Compound	Space group	System	measured	Method	V/N [Å^3/atom]
Rh4NiCu	P3m1, no. 156	ε_[0001] = -2.4%, uniaxial	-	PET-OMat-S (machine-learned potential)	13.2
Ir3Te4	R-3m, no. 166	+0.8% (11-20) biaxial strain	-	GGA-PBEsol	23.0
Ti6CoBi	Pm-3, no. 200	6 GPa	-	HSEsol+SOC	15.3
Fe2P-type Pd2Si	-	-1% (10-10) biaxial strain	unstrained Pd2Si (P-62m): volume 13.94 Å³/atom (diffraction)	HSE	13.9
LaEuMn2O6	P4/mmm	-	-	GGA-PBEsol	11.1
HfW3C2N2	C2/m, no. 12	-	-	PET-OMat-S (machine-learned potential)	11.0
TiMoAs2	Pmc2_1, no. 26	ε_[001] = -1%, uniaxial	-	r²SCAN	16.7
ScHf2VC4	P2/m	-	-	GGA-PBEsol	11.3
SnPbGe4Si10	Amm2, no. 38	-0.75% (010) biaxial strain	-	GFN1-xTB (tight binding)	23.9
LuScCu2O2Se2	P4mm, no. 99	20 GPa	-	GGA-PBEsol	12.8
corundum-type V2O3	R-3c, no. 167	-	volume 9.91 Å³/atom (diffraction)	r²SCAN	10.1
Sc5HfCu4	P4/mmm	-	-	GGA-PBEsol	17.6
LiScSeTe	R3m	-	-	SCAN+rVV10	28.9
VW2Se6	P-31m, no. 162	-	-	rVV10	21.2
ZnTeSe4	P2/c, no. 13	-	-	GGA-PBEsol	26.6
Al3Se2S	P3m1, no. 156	3 GPa	-	PET-OMat-S+D3(BJ) (machine-learned potential)	21.7